DFT results

In2Ga3N5 (R3m), -3.6% biaxial strain in the (0001) plane by PBEsol -> volume 12.3 Å³ per atom
InPbTe (No. 166) by LDA (VWN) -> density of states within about 0.2 eV of the Fermi level 0.226 states/eV per atom
MoO₆Se (No. 38) by rev-vdW-DF2 -> density of states within about 0.2 eV of the Fermi level 0.252 states/eV per atom
F₂Zn (No. 60) by PBE -> lattice constant a 4.760 Å, lattice constant b 5.786 Å, lattice constant c 5.247 Å, density 4.752 g/cm³, mean distance to the nearest neighbour 2.035 Å [lab value: F2Zn (tetragonal, P42/mnm): density 4.9 g/cm³]
Ga-III (No. 139) by PBEsol -> volume 17.8 Å³ per atom [lab value: Ga (Cmcm): volume 18.63 Å³/atom (220 K, diffraction)]
Al₂NiRu (No. 123), +3% shear strain between [100] and [001] by PBE -> density of states within about 0.2 eV of the Fermi level 0.350 states/eV per atom, mean Fermi velocity 5.292 10⁵ m/s, energy relative to the unstrained cell 3.787 meV/atom, shear stress 3.147 GPa
KLaSn2O6 (P4/mmm), +1% biaxial strain in the (110) plane by r²SCAN+rVV10 -> mean electron effective mass 0.23 electron masses
K2Hg3Pb2S8 (C2) by PBE0@PBE -> calculated smallest direct gap 2.771 eV
ordered Sc₀.₅Ga₀.₅N (No. 166), +0.5% biaxial strain in the (10-10) plane by optB88-vdW -> energy relative to the unstrained cell 0.586 meV/atom, mean in-plane stress, positive in tension 1.729 GPa
cubic perovskite CaO₃Sn (No. 221) by PBE -> shear modulus (Hill average) 82.86 GPa, Young's modulus (Hill average) 209.5 GPa, elastic constant C11 291.4 GPa, elastic constant C12 76.57 GPa, elastic constant C44 69.58 GPa [lab value: CaO3Sn (Pnma): shear modulus 88 GPa (powder, ultrasonic interferometry)]
AlO₆Sb₂Ti (No. 25), at 5 GPa by PBEsol -> net magnetic moment 0.07 μB per atom
CuPt-ordered In₀.₅Ga₀.₅As by PBEsol -> volume 25.5 Å³ per atom
Gd₃InN (No. 221) by PBE -> largest spin moment on one atom 6.849 μB
MnBi (P63/mmc) by AM05 -> volume 21.7 Å³ per atom
GeMoSi₃W (No. 38), -1.5% uniaxial strain along [010] by optB88-vdW (remark: doubtful) -> density of states within about 0.2 eV of the Fermi level 0.123 states/eV per atom
Ga5InN6 (P3m1), +1% biaxial strain in the (0001) plane by r2SCAN -> lattice constant a 3.270 Å, lattice constant c 15.83 Å, density 6.201 g/cm³, mean distance to the nearest neighbour 1.961 Å, shortest distance from N to its first shell of neighbours 1.927 Å, longest distance from N to its first shell of neighbours 2.182 Å